Calculated properties

r2SCAN meta-GGA predicts that a random alloy of La3Ir0.125Nb0.875O7 (space group Cmcm) has a volume of 15.0 Å³ per atom.
r2SCAN meta-GGA gives Ga2V6C (space group I4/mmm) a volume of 12.8 Å³ per atom.
Measurements on SrCuSF (P4/nmm) find a volume of 16.94 Å³/atom (diffraction). r2SCAN meta-GGA predicts that SrCuSF (space group P4/nmm) has a volume of 16.8 Å³ per atom.
r2SCAN+rVV10 gives a configurationally random alloy of V0.375Cd0.625S (space group P63mc) a volume of 23.2 Å³ per atom.
r2SCAN+U+rVV10 gives MnBiCl6 (space group C2) a volume of 27.0 Å³ per atom.
r2SCAN+rVV10 gives Tl3TeCl7 (space group Cm) a volume of 32.1 Å³ per atom.
r2SCAN+rVV10 predicts that a random alloy of MoS0.229Se1.771 (space group R3m) has a volume of 20.4 Å³ per atom.
r2SCAN meta-GGA gives CuGePS (space group R3m) a volume of 18.7 Å³ per atom.